1. PdCd (space group Pm3̄m, #221): MVS (remark: doubtful) mean Fermi velocity 8.290 10⁵ m/s
2. tetragonal TiRh, uniaxially strained by -1.5% along [001]: LDA mean Fermi velocity 3.528 10⁵ m/s, energy relative to the unstrained cell 1.441 meV/atom, uniaxial stress, positive in tension -2.164 GPa
3. ZrPo (space group P63/mmc), +1% uniaxial strain along [1-100]: r2SCAN+SOC (remark: doubtful) mean Fermi velocity 3.489 10⁵ m/s
4. TaNiGa₂ (space group P4/mmm, #123): PBEsol (remark: doubtful) mean Fermi velocity 4.292 10⁵ m/s
5. ordered BaZn₀.₅Cd₀.₅ (space group Imm2, #44): r2SCAN+SOC mean Fermi velocity 3.906 10⁵ m/s
6. B2 MnPd (space group Pm3̄m, #221): r2SCAN (remark: not the ground state; doubtful) mean Fermi velocity 5.448 10⁵ m/s
7. CuZn (space group Pmmn, #59): r2SCAN (remark: doubtful) mean Fermi velocity 11.79 10⁵ m/s
8. DyLi₂Pb (space group Fm3̄m, #225), at the lattice parameters of DyPd₂Pb: PBEsol mean Fermi velocity 0.777 10⁵ m/s, spin polarisation near the Fermi level -83.91 %, shear modulus (Hill average) 33.25 GPa, Young's modulus (Hill average) 79.99 GPa, elastic constant C11 85.14 GPa, elastic constant C12 24.75 GPa
9. TiNi₂Pt (space group P4/mmm, #123), biaxially strained by +1.5% in the (001) plane: r2SCAN mean Fermi velocity 2.136 10⁵ m/s, energy relative to the unstrained cell 5.623 meV/atom, mean in-plane stress, positive in tension 4.753 GPa
10. CrS (space group P63/mmc), on the lattice of CrSe: vdW-DF-cx (remark: doubtful) mean Fermi velocity 2.827 10⁵ m/s
11. NaBi (space group P6₃/mmc, #194): PBEsol mean Fermi velocity 4.145 10⁵ m/s
12. InBi₂ (space group P6/mmm, #191), uniaxially strained by +0.8% along [11̄00]: SCAN (remark: doubtful) mean Fermi velocity 10.63 10⁵ m/s
13. ZnNiN (space group P4/mmm, #123): LDA mean Fermi velocity 2.925 10⁵ m/s
14. Cu2AuSn (space group P4/mmm): LDA (VWN) (remark: doubtful) mean Fermi velocity 10.63 10⁵ m/s
15. CdTe (space group P6₃/mmc, #194), 4 GPa: vdW-DF2 mean Fermi velocity 2.834 10⁵ m/s
16. WC (space group Fm3̄m, #225), at the lattice parameters of TaC: r2SCAN (remark: doubtful) mean Fermi velocity 7.086 10⁵ m/s
17. HfN (space group P6₃/mmc, #194), uniaxially strained by -2.25% along [0001]: LDA (remark: doubtful) mean Fermi velocity 5.027 10⁵ m/s
18. alpha-Ta2C (space group P-3m1), -1.5% biaxial strain in the (11-20) plane: r2SCAN (remark: doubtful) mean Fermi velocity 4.670 10⁵ m/s
19. Ba2IrAu (space group R3m), +2.4% biaxial strain in the (0001) plane: LDA mean Fermi velocity 2.109 10⁵ m/s, energy relative to the unstrained cell 14.00 meV/atom, mean in-plane stress, positive in tension 2.600 GPa
20. CsCl-type PtAl: AM05+SOC mean Fermi velocity 9.452 10⁵ m/s
21. BaLa₂Ir (space group R3̄m, #166), biaxially strained by +1% in the (0001) plane: PBEsol (remark: doubtful) mean Fermi velocity 2.942 10⁵ m/s
22. ScPt2Zn (space group P4/mmm): rMS-RPBEl (remark: doubtful) mean Fermi velocity 7.616 10⁵ m/s
23. CoNi3 (space group P-6m2), +1% biaxial strain in the (0001) plane: LDA mean Fermi velocity 2.431 10⁵ m/s, spin polarisation near the Fermi level -76.20 %, largest spin moment on one atom 1.644 μB, energy relative to the unstrained cell 3.312 meV/atom, mean in-plane stress, positive in tension 4.814 GPa [expt.: unstrained CoNi3 (alloy, Fm-3m): ordered moment = 1.9 μB (for Co, neutron diffuse scattering)]
24. TaW₂Cu (space group Fm3̄m, #225): WC mean Fermi velocity 2.466 10⁵ m/s